Simulation summary

formula & space group & case & functional & remark & result & expt. \\
\hline
IrSi & P2$_{1}$/c, no. 14 & +1.2% (001) biaxial strain & HSE06 hybrid DFT & - & energy difference ΔE with respect to the unstrained lattice 4.816 meV/atom; half-trace of the in-plane stress tensor (compression negative) 4.679 GPa & - \\
CuSnGeO$_{5}$ & C2/c, no. 15 & - & r2SCAN meta-GGA & - & formation energy -1.5 eV/atom & - \\
scheelite-type YVO$_{4}$ & - & -4.5% strain applied along the [001] axis & r2SCAN meta-GGA & - & volume per atom 12 Å^3/atom & unstrained YVO4 (I41/amd): volume = 13.28 Å³/atom (diffraction) \\
Mn$_{3}$GeN$_{2}$ & P6$_{3}$/mmc, no. 194 & - & DFT (PBEsol) & - & density of electronic states g(E) within roughly 0.4 eV on either side of the Fermi level 0.770 states/eV per atom; spin polarisation of the electronic states near the Fermi level -12.87 %; largest local magnetic moment (spin contribution) 2.474 μ_B & - \\
Co3Pt2Pd5 & P4/mmm & - & PET-OMat-S (machine-learned potential) & without LO-TO splitting & maximum zone-center phonon frequency (no LO-TO splitting) 234 1/cm & - \\
Pt$_{3}$PdFe$_{4}$ & P4mm, no. 99 & - & DFT-LDA & - & formation energy -0.1 eV/atom & - \\
C26H8F4N4S2 & P21/c & at 1.5 GPa & HSE06+D3 & - & longest center-to-vertex distance in the N coordination polyhedron 1.156 Å; dilatation ΔV/V -9.589 % & - \\
Hf4Ru5In & P4/mmm & - & MACE-MPA-0 (machine-learned potential) & - & lowest zone-center optical phonon frequency (negative if imaginary) 49.68 1/cm & - \\
Al$_{4}$SiO$_{8}$ & C2/m, no. 12 & - & r2SCAN meta-GGA & - & direction-averaged hole mass m$_{h}$ (harmonic mean) 5.914 m₀ & - \\
WRh$_{7}$ & Fm$\bar{3}$m, no. 225 & - & DFT (PBEsol) & - & Poisson's ratio (Hill) 0.258; polycrystalline longitudinal sound velocity 6.304 km/s; transverse sound velocity v$_{t}$ of the polycrystalline aggregate 3.600 km/s; θ$_{D}$ from elastic constants 497.6 K & - \\
YWF$_{6}$ & Fm$\bar{3}$m, no. 225 & - & DFT (PBEsol) & - & volume per atom 18 Å^3/atom & - \\
TiV$_{2}$NbO$_{8}$ & P2/m, no. 10 & under 7.5 GPa & MS-B86bl & - & magnetic moment per atom 0.2 μB/atom & - \\
Ag2Se & Pn-3m & - & SOGGA11 & - & compression modulus 22 GPa & - \\
Pt$_{3}$PdIn$_{2}$ & P4/mmm, no. 123 & - & PET-MAD-S 1.6 (machine-learned potential) & - & lowest zone-center optical phonon frequency (negative if imaginary) 50.28 1/cm & - \\
Ti$_{2}$Mo$_{3}$ & R$\bar{3}$m, no. 166 & - & HSE03 & - & density of electronic states g(E) within roughly 0.2 eV on either side of the Fermi level 0.841 states/eV per atom & - \\
YLuP & P4/nmm, no. 129 & - & DFT (PBEsol) & - & formation energy -1.0 eV/atom & - \\
μ-Mo$_{6}$Co$_{7}$ & - & - & r2SCAN meta-GGA & - & lattice constant a 4.756 Å; lattice constant c 25.56 Å; ρ 9.834 g/cc; mean nearest-neighbour (NN) spacing 2.469 Å; minimum distance from Co to its nearest neighbors 2.357 Å; longest center-to-vertex distance in the Co coordination polyhedron 2.845 Å & a = 4.762, c = 25.615 Å (μ (Fe7W6 type), single crystal, X-ray diffraction) \\
HgO & P3$_{2}$21, no. 154 & - & PET-OMat-S+D3(BJ) (machine-learned potential) & - & volume per atom 17 Å^3/atom & HgO (Imm2): volume = 16.13 Å³/atom (diffraction) \\
TiCoNi$_{2}$Ge$_{2}$ & P4mm, no. 99 & - & HSE06 hybrid DFT & - & formation energy -0.4 eV/atom & - \\
ScSn2TaO6 & Fm-3m & - & r2SCAN meta-GGA & - & volume per atom 13 Å^3/atom & - \\
MnFe$_{3}$N$_{4}$ & P$\bar{4}$3m, no. 215 & - & r2SCAN meta-GGA & - & density of electronic states g(E) within roughly 0.2 eV on either side of the Fermi level 0.598 states/eV per atom; spin polarisation of the electronic states near the Fermi level -2.68 %; largest local magnetic moment (spin contribution) 2.891 μ_B & - \\
Zr$_{6}$MnSn$_{2}$ & P$\bar{6}$2m, no. 189 & - & r2SCAN meta-GGA & - & volume per atom 21 Å^3/atom & - \\
Ni$_{2}$Cu & P$\bar{3}$m1, no. 164 & -1.5% (0001) biaxial strain & LDA (VWN) & - & density of electronic states g(E) within roughly 0.2 eV on either side of the Fermi level 1.339 states/eV per atom; average Fermi velocity 2.501 10⁵ m/s; spin polarisation of the electronic states near the Fermi level -63.35 %; largest local magnetic moment (spin contribution) 0.441 μ_B & - \\
NiPtAu2Ag4 & Pm & -1.5% biaxial strain in the (001) plane & EAM (force field) & - & volume per atom 16 Å^3/atom & - \\
GaIn3As2Sb2 & Pm & - & rSCAN & doubtful: it includes the strain energy of another functional's geometry & formation energy -0.3 eV/atom & - \\
Ba3FeTa2O9 & P-3m1 & - & HSE06 hybrid DFT & - & largest local magnetic moment (spin contribution) 3.704 μ_B & - \\
L12 Fe$_{3}$Ge & - & ε = +2% along [001], all other strain components zero & WC & - & density of electronic states g(E) within roughly 0.2 eV on either side of the Fermi level 0.766 states/eV per atom; average Fermi velocity 2.385 10⁵ m/s; spin polarisation of the electronic states near the Fermi level -62.78 %; largest local magnetic moment (spin contribution) 2.163 μ_B & unstrained Fe3Ge (Pm-3m): ordered moment = 2.2 μB (for Fe, magnetization and Mossbauer spectroscopy) \\
Fe$_{3}$Co$_{4}$Pd & Pm, no. 6 & - & DFT (PBEsol) & - & density of electronic states g(E) within roughly 0.2 eV on either side of the Fermi level 0.866 states/eV per atom; spin polarisation of the electronic states near the Fermi level -63.30 %; largest local magnetic moment (spin contribution) 2.649 μ_B & - \\
FeCo$_{5}$Al$_{2}$ & I4/mmm, no. 139 & - & r2SCAN meta-GGA & - & volume per atom 12 Å^3/atom & - \\
CaFeF$_{5}$ & Immm, no. 71 & - & HSE06 hybrid DFT & - & computed energy gap 5.0 eV & - \\
Rb$_{4}$HfSe$_{4}$ & I$\bar{4}$2m, no. 121 & - & rSCAN & - & computed energy gap 2.5 eV & - \\
CrPt$_{5}$ & Cmmm, no. 65 & - & DFT (PBEsol) & - & magnetic moment per atom 0.4 μB/atom & - \\